HSE06@PBE run on α-cristobalite GeO2 in No. 92 finished: calculated minimum direct band gap = 5.303 eV [lab value: GeO2 (rutile, P42/mnm): band gap 4.68 eV]
r2SCAN run on NbMoTi6 in P4/mmm finished: N(E) within ~0.2 eV of E_F = 1.359 states/eV per atom
PBEsol run on SiCoGe in No. 62, -1% uniaxial strain along [010] finished: mean atomic volume = 13.8 Å³/atom
PET-OMat-S (machine-learned potential) run on Hf2Ir2Zn in No. 127 (remark: without LO-TO splitting) finished: top zone-centre optical mode = 176 cm-1
GLLB-SC run on zinc-blende BeSe in F-43m, -3% biaxial strain in the (111) plane, other dimensions held finished: calculated minimum direct band gap = 5.926 eV [lab value: unstrained BeSe (zincblende, F-43m): smallest direct gap 5.5 eV (direct gap at zone centre)]
rev-vdW-DF2+SOC run on RbMnBi in No. 129 finished: maximum local spin moment = 3.888 μB, highest atom-resolved orbital moment m_L in absolute value = 0.115 μB [lab value: ordered moment 4.24 μB (for Mn, at 4.2 K, by neutron diffraction, on a powder)]
PBEsol run on Cd5Be3S7Te in No. 8, -3% uniaxial strain along [010] finished: mean atomic volume = 20.9 Å³/atom
HSE06 run on PmPo in No. 225 (remark: 4f levels left out) finished: calculated electronic band gap = 0.00 eV
PBEsol run on TiSiGe in No. 38, -1.5% biaxial strain in the (010) plane finished: mean atomic volume = 14.5 Å³/atom
HSE06 run on Cs2ScAgH6 in No. 225 finished: calculated electronic band gap = 3.41 eV
PBEsol run on TaIrGe in P-43m finished: mean atomic volume = 18.5 Å³/atom
SCAN run on In4NAsBi2 in No. 156, on the lattice of In4NAsSb2 finished: N(E) within ~0.2 eV of E_F = 0.273 states/eV per atom
HSE06 run on scheelite-type LaAsO4 finished: calculated minimum direct band gap = 6.353 eV
mTASK run on Al3NbMo4 in P4/mmm, -1.5% biaxial strain in the (100) plane, other dimensions held finished: N(E) within ~0.2 eV of E_F = 0.508 states/eV per atom
r2SCAN run on ordered Cd0.75Hg0.25Se0.25Te0.75 in No. 156 (remark: without LO-TO splitting) finished: top zone-centre optical mode = 181 cm-1
PBEsol run on AgLuTe2 in R-3m finished: calculated minimum direct band gap = 1.474 eV
PBEsol run on Au6Sn5 in No. 12 finished: N(E) within ~0.4 eV of E_F = 0.382 states/eV per atom
AM05 run on K2YBiS4 in No. 10 finished: mean atomic volume = 26.5 Å³/atom
PET-OMAD-S (machine-learned potential) run on Pd5Sn in No. 59 finished: formation energy from the elements = -0.38 eV/atom
mBEEF run on Ba2FeNbO6 in No. 225 (remark: not the ground state) finished: magnetization M = 0.50 μB/atom
PBEsol run on Na3CrH6 in No. 12 finished: mean atomic volume = 11.1 Å³/atom
RPA@r²SCAN run on NbAu2 in Immm (remark: doubtful: it includes the strain energy of another functional's geometry) finished: formation energy from the elements = -0.12 eV/atom
optPBE-vdW run on MgTaRh2 in No. 123 finished: R at 589 nm = 48.15 %, refractive index at 589 nm = 3.162, extinction coefficient at 589 nm = 2.659, refractive index at 193 nm = 1.119, extinction coefficient at 193 nm = 2.410
HSE06 run on HfZrNi4 in F-43m finished: formation energy from the elements = -0.33 eV/atom
WC run on CrPt6Au in No. 123, spins ferromagnetic finished: magnetization M = 0.29 μB/atom
r2SCAN run on ZrCoSi in No. 62, +1.2% biaxial strain in the (010) plane finished: mean atomic volume = 14.8 Å³/atom
SevenNet-0 (machine-learned potential) run on Hf4Cr3C2N5 in R3m finished: formation energy from the elements = -1.02 eV/atom
r2SCAN run on Y2BiO2 in No. 139, +2.4% uniaxial strain along [100] finished: cell length c = 13.46 Å, density ρ = 6.849 g/cm3, avg. NN distance r_NN = 2.481 Å, shortest O nearest-neighbour distance = 2.210 Å, longest center-to-vertex distance in the O coordination polyhedron = 2.248 Å, strain averaged over the two transverse directions = -0.900 % [lab value: unstrained Y2BiO2 (ThCr2Si2 type, I4/mmm): a = 3.873, c = 13.236 Å (polycrystal, nominal O content x = 1.1, reductive, powder XRD Rietveld)]
LAK run on YScSe in P4/nmm finished: calculated electronic band gap = 0.00 eV
PBEsol run on InTa3Bi5 in P6/mmm, -1% biaxial strain in the (10-10) plane finished: calculated electronic band gap = 0.00 eV
rMS-RPBEl run on Ca2MgAu4Ga3 in No. 115 finished: N(E) within ~0.2 eV of E_F = 0.429 states/eV per atom
WC run on Na5InF8 in No. 82 finished: m_e* = 0.60 m₀